* HfZrN (Pm), -1.5% biaxial strain in the (001) plane: DFT (r2SCAN) density of states within about 0.4 eV of the Fermi level 0.409 states/eV per atom, energy relative to the unstrained cell 5.917 meV/atom, mean in-plane stress, positive in tension -4.248 GPa
* AlB2P2As (Imm2), -1% [010] uniaxial strain: DFT-PBEsol computed band gap 0.2 eV
* breithauptite (nickel monoantimonide) (P6_3/mmc), (0001) plane strained biaxially by +2%: DFT (r2SCAN) lowest optical phonon at the zone centre (negative if imaginary) 115.8 cm⁻¹
* Ba2ZrPbO6 (Fm-3m), (111) plane strained biaxially by +2%: DFT-PBEsol static dielectric constant 68
* SnCd3Br8 (P-6m2): DFT (LDA) lowest optical phonon at the zone centre (negative if imaginary) -39.41 cm⁻¹
* Cd4Zn2SSe5 (P3m1), (0001) plane strained biaxially by -0.5%: MACE-MPA-0 (machine-learned potential) volume 27 Å³/atom
* Ba2RuNbO6 (P4/mmm), (110) plane strained biaxially by -1.5%: LDA (VWN) density of states within about 0.2 eV of the Fermi level 0.455 states/eV per atom, largest spin moment on one atom 0.001 μB
* AlSb (F-43m), +2.4% biaxial strain in the (111) plane: DFT-PBE volume 31 Å³/atom; vs measured: unstrained AlSb (F-43m): volume 28.86 Å³/atom (diffraction)
* tetragonal hafnium(IV) oxide, (001) plane strained biaxially by +3%: rev-vdW-DF2 mean electron effective mass 0.74 m_e
* ZrCrNbN3 (Imm2): MACE-MPA-0 (machine-learned potential) lowest optical phonon at the zone centre (negative if imaginary) 55.95 cm⁻¹
* KNaO (F-43m), at 20 GPa: PET-OMAD-S (machine-learned potential) volume 14 Å³/atom
* InAlAsSb (Pmm2): DFT-PBEsol formation energy -0.2 eV/atom
* Ge3Si (Cm): DFT-PBEsol shortest distance from Ge to its first shell of neighbours 2.404 Å, longest distance from Ge to its first shell of neighbours 2.471 Å
* Al4P3As (Cm): MACE-MPA-0 (machine-learned potential) formation energy -0.6 eV/atom
* Cu3Sn (P6_3/mmc), (0001) plane strained biaxially by -3%: PET-OMat-S (machine-learned potential) volume 14 Å³/atom; vs measured: unstrained Cu3Sn (Cmcm): volume 14.27 Å³/atom (293 K, diffraction)
* Hf3Ti5Si8 (Pmm2): r²SCAN+rVV10 (remark: doubtful: it includes the strain energy of another functional's geometry) formation energy -0.5 eV/atom
* SnGeCS (R3m): DFT-PBEsol lattice constant a 4.036 Å, lattice constant c 16.07 Å, density 5.173 g/cm³, mean distance to the nearest neighbour 2.197 Å, shortest distance from C to its first shell of neighbours 2.034 Å, longest distance from C to its first shell of neighbours 2.034 Å
* MoP (P-6m2): MACE-MPA-0 (machine-learned potential) volume 14 Å³/atom; vs measured: volume 14.35 Å³/atom (diffraction)
* Nb2Zr2N3 (I4/mmm), +3.6% [110] uniaxial strain: AM05 density of states within about 0.2 eV of the Fermi level 0.456 states/eV per atom, energy relative to the unstrained cell 15.78 meV/atom, uniaxial stress, positive in tension 11.16 GPa
* RuNbO4 (Cmmm): DFT (LDA) density of states within about 0.2 eV of the Fermi level 0.671 states/eV per atom
* Ti2MoNbRu4 (Pmmm): DFT-PBE volume 15 Å³/atom
* Co2Cu2AlGaAs2 (Pm), -1.2% biaxial strain in the (100) plane: DFT-PBE longest distance from Ga to its first shell of neighbours 2.894 Å, strain normal to the (100) plane 1.498 %
* MoSSe (Cm), under 0.5 GPa pressure: PBE+D3(BJ) lattice constant a 25.35 Å, lattice constant b 3.207 Å, lattice constant c 5.550 Å, density 6.245 g/cm³, mean distance to the nearest neighbour 2.439 Å, shortest distance from Se to its first shell of neighbours 2.512 Å
* ZrWN2 (P-6m2): MS2 (remark: doubtful: it includes the strain energy of another functional's geometry) formation energy -0.9 eV/atom
* CsCl-type LaHg: DFT-PBE formation energy -0.5 eV/atom
* HfTi3S8 (P-4m2): GFN1-xTB (tight binding) (remark: without LO-TO splitting) highest zone-center phonon frequency 359 cm-1
* tetragonal plumbous oxide, (001) plane strained biaxially by -1%: PET-OMat-S+D3(BJ) (machine-learned potential) (remark: without LO-TO splitting) highest zone-center phonon frequency 414 cm-1
* PtCu5Sn6 (C2/m), +3% biaxial strain parallel to (001), zero out-of-plane strain: DFT-PBEsol density of states within about 0.4 eV of the Fermi level 0.362 states/eV per atom, energy relative to the unstrained cell 19.90 meV/atom, mean in-plane stress, positive in tension 5.575 GPa
* Ti4CN3 (C2/m), +1% biaxial strain in the (010) plane: DFT-PBE longest distance from Ti to its first shell of neighbours 2.179 Å, strain normal to the (010) plane -0.537 %
* nickel monoaluminide (NiAl) (R-3m), +1.6% [1-100] uniaxial strain, lateral dimensions fixed: DFT-PBE density of states within about 0.2 eV of the Fermi level 0.398 states/eV per atom, mean Fermi velocity 6.347 10⁵ m/s
* Sr3Nb2VO9 (P-3m1): PBE+U lattice constant a 5.749 Å, lattice constant c 7.064 Å
* MoReS4, nanosheet, -0.75% in-plane biaxial strain: DFT-PBE density of states within about 0.2 eV of the Fermi level 0.528 states/eV per atom, energy relative to the unstrained cell 1.082 meV/atom, mean in-plane stress, positive in tension -0.798 N/m